First-principles data

compound & symmetry & theory & remark & result & observed \\
\hline
tetragonal LaScGe & I4/mmm & r²SCAN+rVV10 & - & largest atomic moment 0.26 μB; magnetisation 0.15 T; size of the spin polarisation at Fermi level 60 %; lead of parallel spins over the best other order 23 meV per magnetic atom & - \\
orthorhombic KNb$_{2}$S$_{4}$ & Pmm2 & DFT (r2SCAN) & the magnetic order is undecided & largest atomic moment 0.05 μB; magnetisation 0.01 T; size of the spin polarisation at Fermi level 3 %; lead of parallel spins over the best other order 0.1 meV per magnetic atom & - \\
orthorhombic K$_{2}$MnTe$_{2}$ & Ibam & r²SCAN+rVV10 & - & largest atomic moment 4.28 μB; magnetisation 0.00 T; lead of parallel spins over the best other order -132 meV per magnetic atom & - \\
L21 Ni$_{2}$FeGa & - & DFT (r2SCAN) & - & largest atomic moment 3.09 μB; magnetisation 0.94 T; size of the spin polarisation at Fermi level 61 %; lead of parallel spins over the best other order 49 meV per magnetic atom & Ni2FeGa (orthorhombic martensite): saturation moment per atom = 0.792 μB (5 K) \\
PbTiSe2 & R-3m & DFT (r2SCAN) & the magnetic order is undecided & largest atomic moment 0.46 μB; magnetisation 0.00 T; size of the spin polarisation at Fermi level 0.0 %; lead of parallel spins over the best other order 0.0 meV per magnetic atom & - \\
rhombohedral MnWN$_{2}$ & R3m & DFT (r2SCAN) & - & largest atomic moment 3.90 μB; magnetisation 0.00 T; lead of parallel spins over the best other order -214 meV per magnetic atom & - \\
TiNbCu & I4mm & r²SCAN+rVV10 & - & largest atomic moment 0.50 μB; magnetisation 0.14 T; size of the spin polarisation at Fermi level 17 %; lead of parallel spins over the best other order 2 meV per magnetic atom & - \\
ScCo2Ge2 & I4/mmm & DFT (r2SCAN) & the magnetic order is undecided & largest atomic moment 0.54 μB; magnetisation 0.00 T; size of the spin polarisation at Fermi level 0.0 %; lead of parallel spins over the best other order -2 meV per magnetic atom & - \\
tetragonal TlCuMnSe$_{2}$ & I$\bar{4}$m2 & DFT (r2SCAN) & - & largest atomic moment 4.06 μB; magnetisation 0.00 T; lead of parallel spins over the best other order -140 meV per magnetic atom & - \\
monoclinic Ni$_{2}$Cr$_{2}$S$_{5}$ & C2/m & DFT (r2SCAN) & - & largest atomic moment 2.79 μB; magnetisation 0.00 T; lead of parallel spins over the best other order -67 meV per magnetic atom & - \\
cubic ScNiOsH$_{6}$ & F$\bar{4}$3m & DFT (r2SCAN) & - & largest atomic moment 0.96 μB; magnetisation 0.00 T; lead of parallel spins over the best other order -194 meV per magnetic atom & - \\
monoclinic LiCaFeAs$_{2}$ & P2$_{1}$/c & DFT-PBEsol & - & largest atomic moment 2.48 μB; magnetisation 0.00 T; size of the spin polarisation at Fermi level 0.0 %; lead of parallel spins over the best other order -277 meV per magnetic atom & - \\
L21 HfMnRh$_{2}$ & - & DFT (r2SCAN) & - & largest atomic moment 4.10 μB; magnetisation 0.90 T; size of the spin polarisation at Fermi level 6 %; lead of parallel spins over the best other order 80 meV per magnetic atom & - \\
cubic Tc$_{2}$MnSi & Fm$\bar{3}$m & DFT (r2SCAN) & - & largest atomic moment 2.59 μB; magnetisation 0.00 T; size of the spin polarisation at Fermi level 0.0 %; lead of parallel spins over the best other order -60 meV per magnetic atom & - \\
tetragonal YCoC & P4$_{2}$/mmc & DFT (r2SCAN) & - & largest atomic moment 1.30 μB; size of the spin polarisation at Fermi level 0.0 % & - \\
orthorhombic LiIrO$_{3}$ & Pmma & DFT (r2SCAN) & - & largest atomic moment 0.50 μB; magnetisation 0.00 T; size of the spin polarisation at Fermi level 0.0 %; lead of parallel spins over the best other order -12 meV per magnetic atom & - \\
monoclinic Y$_{3}$Sc$_{2}$Ge$_{3}$ & Cm & DFT (r2SCAN) & - & largest atomic moment 0.08 μB; magnetisation 0.03 T; size of the spin polarisation at Fermi level 4 %; lead of parallel spins over the best other order 1 meV per magnetic atom & - \\
Ba2Ir2I & R-3m & DFT-PBE & - & largest atomic moment 0.18 μB; magnetisation 0.03 T; size of the spin polarisation at Fermi level 1 %; lead of parallel spins over the best other order 0.0 meV per magnetic atom & - \\
rhombohedral UBe$_{16}$C$_{9}$ & R$\bar{3}$m & DFT (r2SCAN) & the magnetic order is undecided & largest atomic moment 0.07 μB; magnetisation 0.01 T; size of the spin polarisation at Fermi level 33 %; lead of parallel spins over the best other order 1 meV per magnetic atom & - \\
hexagonal Y$_{7}$Pt$_{3}$ & P6$_{3}$mc & DFT-PBEsol & the magnetic order is undecided & largest atomic moment 0.11 μB; magnetisation 0.06 T; size of the spin polarisation at Fermi level 18 % & - \\
orthorhombic Ba$_{3}$PtN & Cmcm & DFT (r2SCAN) & - & largest atomic moment 0.06 μB; magnetisation 0.06 T; size of the spin polarisation at Fermi level 27 % & - \\
rhombohedral Ti$_{4}$Mo$_{2}$ZnGe & R3m & DFT (r2SCAN) & - & largest atomic moment 0.77 μB; magnetisation 0.11 T; size of the spin polarisation at Fermi level 4 % & - \\
tetragonal Mn$_{3}$NiH & P$\bar{4}$m2 & DFT (r2SCAN) & - & largest atomic moment 3.23 μB; magnetisation 0.00 T; size of the spin polarisation at Fermi level 0.0 %; lead of parallel spins over the best other order -164 meV per magnetic atom & - \\
trigonal CoAs$_{2}$O$_{6}$ & P$\bar{3}$1m & DFT (r2SCAN) & - & largest atomic moment 2.63 μB; magnetisation 0.00 T; lead of parallel spins over the best other order -12 meV per magnetic atom & ordered moment = 2.66 μB (for Co, low-temperature neutron powder diffraction) \\